## Ca2Y4Pt5Au in I4/mmm
optB88-vdW results
density of states within about 0.4 eV of the Fermi level: 0.527 states/eV per atom

## PtSi4C4Sn in P3m1, no. 156, ε_biax = +0.5% in the (11-20) plane
HSE06 results
theoretical band gap: 0.00 eV

## SnCdS2 in P6_3mc, no. 186
MS2 results
remark: doubtful: it includes the strain energy of another functional's geometry
formation energy: -0.41 eV/atom

## SnInCu6 in Fm-3m, no. 225
GAM results
formation energy: -0.05 eV/atom

## ScPdCuGe2 in I-4m2, -3.6% biaxial strain in the (001) plane, other dimensions held
WC results
density of states within about 0.2 eV of the Fermi level: 0.358 states/eV per atom
energy relative to the unstrained cell: 34.91 meV/atom
mean in-plane stress, positive in tension: -10.50 GPa

## Cu2ZnIn2Se3S2 in Cm
r2SCAN+D3(BJ)-ATM results
volume: 22.5 Å³/atom

## V4GaSnC2 in P-6m2
r2SCAN results
remark: without LO-TO splitting
highest zone-center phonon: 670 cm-1

## AlIn3N2Sb2 in Pm, no. 6
optB88-vdW results
density of states within about 0.4 eV of the Fermi level: 0.272 states/eV per atom

## indium antimonide (InSb), -1% [110] uniaxial strain
PBEsol results
remark: without LO-TO splitting
highest zone-center phonon: 175 cm-1
measured: unstrained InSb (F-43m): highest zone-centre phonon = 179.5 cm⁻¹ (300 K, THz-TDS and far-FTIR reflectivity)

## beta-gallium(III) selenide, ε_biax = -0.8% in the (001) plane
PBEsol results
remark: without LO-TO splitting
highest zone-center phonon: 281 cm-1

## ZrMnCoGe in F-43m, +3% biaxial strain in the (001) plane, other dimensions held
B3LYP+SOC results
theoretical band gap: 1.24 eV

## CsKH2O2 in P1
PBEsol results
density: 3.561 g/cm³
mean distance to the nearest neighbour: 1.576 Å
mean distance from Cs to its 11 nearest neighbours: 3.121 Å
mean distance from K to its 11 nearest neighbours: 2.815 Å